DFT results

We ran LAK on CaSn2Zn (P4/mmm) and found that its calculated E_gap is 0.0 eV. We ran HSEsol on CsF2Tl (P4/mmm) (lattice fixed to that of CsKF2) and found that its calculated E_gap is 4.0 eV. We ran rev-vdW-DF2 on AsGa2I (P3m1) and found that its calculated E_gap is 0.2 eV. When copper(II) oxide (CuO) (P42/mmc) is calculated with HSE06+D3(BJ), the calculated E_gap is 0.0 eV. We ran revPBE+SOC on a 2D form of bismuth(III) telluride (Bi2Te3) (biaxial in-plane strain ε = +2.25%) and found that its calculated E_gap is 0.3 eV. When lanthanum scandate (LaScO3) (P3m1) is calculated with GW (G₀W₀@PBEsol), the calculated E_gap is 5.4 eV. Measurements on LaScO3 (Pnma) find a band gap of 6.0 eV (onset of optical conductivity). We ran DFT-PBEsol on NiSi4Ti2Zr (Pm) (shear strain of +1.5% between the [100] and [010] directions) and found that its calculated E_gap is 0.0 eV. We ran HSE06@PBE on Sb4SeTe5 (P1) (+3% biaxial strain in the (100) plane) and found that its calculated E_gap is 0.5 eV. We ran DFT-PBE on Rh3Se2Si2 (R-3m) and found that its calculated E_gap is 0.0 eV. When yttrium oxyiodide (YOI) (P4/nmm) (lattice fixed to that of BiOI) is calculated with DFT-r2SCAN, the calculated E_gap is 3.9 eV. When GeN4Si2 (Pm) (-2% isotropic strain within the (100) plane) is calculated with PBE+D3, the calculated E_gap is 4.1 eV. When AlCuNi (Pmmm) is calculated with DFT-PBE, the calculated E_gap is 0.0 eV. We ran DFT-HSE06 on BiNaO6Zr2 (P4mm) and found that its calculated E_gap is 4.1 eV. When CdMgO3Zn (P3m1) (-2% isotropic strain within the (11-20) plane) is calculated with GW (G₀W₀@PBE), the calculated E_gap is 2.5 eV. When Zn6S5Se (P-4m2) is calculated with HSE06+D3(BJ), the calculated E_gap is 3.2 eV. We ran DFT-PBEsol on ordered Hf0.5Ti0.5O2 (P63) (lattice fixed to that of GeTiO4) (remark: doubtful) and found that its calculated E_gap is 4.4 eV. In experiments on Hf0.5Ti0.5O2 (orthorhombic, Pbcn), the optical gap is 3.42 eV (nanostructure, nanocrystalline sputtered film, allowed indirect transition, optical transmission).